Calculated properties

## Cu2InAlSe4 (I-4)
PET-OMAD-S (machine-learned potential) results
E_form: -0.50 eV/atom

## SrVF6 (R-3m)
PBEsol results
remark: without LO-TO splitting
highest-frequency Γ mode without LO–TO splitting: 620 cm⁻¹

## LiO (P42/mnm, tetragonal), at 6 GPa
HSE06 results
computed smallest direct gap: 5.841 eV
measured: LiO (P63/mmc) at ambient pressure: optical gap = 3.0 eV (powder, 295 K, UV/Vis diffuse reflectance)

## TaZr3Ga2 (Fmm2, orthorhombic)
PBEsol results
remark: doubtful: the average over energy may be far from the value at the Fermi level itself, and can even change the other way
N(E) within ~0.2 eV of E_F: 0.720 states/eV per atom

## Cu5AgO2 (Cm, monoclinic)
r2SCAN results
mass per unit volume: 8.086 g cm⁻³
average nearest-neighbour interatomic distance: 2.011 Å
lattice constant a: 4.826 Å
b-axis length: 8.334 Å
length of lattice vector c: 4.765 Å
lattice parameter β (conventional cell): 101.3 °

## KNbO3 (Amm2, orthorhombic), -0.8% biaxial strain in the (010) plane
r²SCAN+D3(BJ)-ATM results
V/N: 12.8 Å³ per atom
measured: unstrained KNbO3 (Amm2): volume = 12.94 Å³/atom (diffraction)

## CaO2 (Cmcm, orthorhombic)
PBEsol results
remark: without LO-TO splitting
highest-frequency Γ mode without LO–TO splitting: 899 cm⁻¹

## Na2AgTiF7 (Cm, monoclinic)
PBEsol results
elastic-constant Debye temperature T_D: 246.0 K

## cubic BaF2 (Fm-3m, cubic), started as fluorite
r2SCAN results
V/N: 19.8 Å³ per atom
measured: volume = 19.86 Å³/atom (diffraction)

## AlBP2 (Pmc21, orthorhombic)
r2SCAN results
mass per unit volume: 2.620 g cm⁻³
average nearest-neighbour interatomic distance: 2.086 Å
lattice constant a: 3.474 Å
b-axis length: 6.235 Å
length of lattice vector c: 5.837 Å
average Al-site bond length (4 nearest neighbors): 2.334 Å

## NaZnSeH (R-3m, rhombohedral), +1.5% biaxial strain in the (11-20) plane, other dimensions held
PBEsol results
static ε_r: 11.1

## K2Li2SnTe4 (Fmm2, orthorhombic)
LDA results
remark: doubtful
mean clamped-ion dielectric constant: 6.590
mean long-wavelength refractive index: 2.567